crystal	space group	case	theory	result	experiment
barium magnesium oxide (BaMgO2)	#152	-	DFT (r2SCAN)	largest principal value of the r2SCAN BTE lattice thermal conductivity tensor at room temperature 4.40 W/(m K)	-
intermetallic Fe7Ga	#139	-	r²SCAN+rVV10	largest atomic magnetic moment 2.69 μB; volume magnetization μ0M 2.19 T; Fermi-level spin polarization magnitude 34 %; energy by which FM order is favored over the best competing order 82 meV per magnetic atom	-
Sr2PtGa	R3m	-	vdW-DF-cx	formation energy per atom -0.65 eV per atom	-
double perovskite La2NiTiO6	-	-	r²SCAN+U with the gap of HSE06, with independent particles	k_film(248 nm) 0.34; optical constant n of the film at a wavelength of 248 nm 2.82	-
scandium molybdenum nitride (Sc3MoN4)	#217	-	Slack's formula on r²SCAN's elastic constants	lattice thermal conductivity at room temperature from the Slack model 28.3 W/(m K)	-
Cd3Te2S	Cc	temperature: 300	Boltzmann equation in r²SCAN	mean phonon thermal conductivity at room temperature calculated with the r2SCAN functional 3.58 W/(m K); lattice contribution to the thermal conductivity along the least conducting axis at room temperature, calculated by solving the BTE with the r²SCAN functional 3.33 W/(m K); κph anisotropy ratio (max/min, 300 K, r2SCAN-BTE) 1.17; mean fractional phonon linewidth at room temperature from r²SCAN Boltzmann transport calculations 2.03 %; r2SCAN BTE coherent share of κ_lat at room temperature 2.91 %	-
titanium vanadium sulfide (TiVS3)	#11	-	DFT (r2SCAN)	volume per atom 17.6 Å³ per atom	-
hafnium iron silicide (HfFeSi)	#62	-	DFT (r2SCAN)	volume per atom 14.9 Å³ per atom	-
lead copper oxide (PbCu2O2)	#15	carriers: electrons, per-atom: 0.02	DFT (r2SCAN)	r2SCAN-calculated critical temperature for superconductivity at an electron doping level of 0.02 per atom 0.0 K; r2SCAN superconducting transition temperature from anisotropic theory with 0.02 added electrons per atom 0.0 K; e-ph coupling parameter for 0.02 excess electrons per atom using the r²SCAN functional 0.30; ω_log (r2SCAN, electron doping of 0.02 e/atom) 12.2 meV	-
V3Fe3C	Fd-3m	-	r²SCAN+DMFT at 600 K with a fixed double counting	sensitivity of the electrical resistivity to a factor-of-ten decrease in the assumed scattering rate 38 %; κel (DMFT, PM phase, T = 600 K) 15.3 W/(m K)	-
B2 Mg1 O6 Sr2	#12	-	r²SCAN+rVV10	volume per atom 11.2 Å³ per atom	volume 11.35 Å³/atom (113 K, diffraction)
indium aluminum nitride (InAl2N3)	#36	-	Boltzmann equation in the hybrid HSE06	HSE06 BTE fraction of phonon thermal conductivity arising from intermode tunneling at room temperature 0.29 %; anisotropy factor κ_lat(max)/κ_lat(min) at room temperature from the BTE with the HSE06 hybrid functional 1.04; smallest eigenvalue of κ_lat (HSE06, phonon BTE, T = 300 K) 65.69 W/(m K); HSE06 average phonon linewidth-to-frequency ratio at room temperature 0.4 %; HSE06 lattice thermal conductivity κ_lat at room temperature, averaged over x, y and z 67.41 W/(m K)	-